C7H5Cl2O2Re (P21/m): calculated and measured properties

Volume
- calculated, r2SCAN+rVV10: 12.52 Å³/atom
- measured: 13.45 Å³/atom (293 K, diffraction)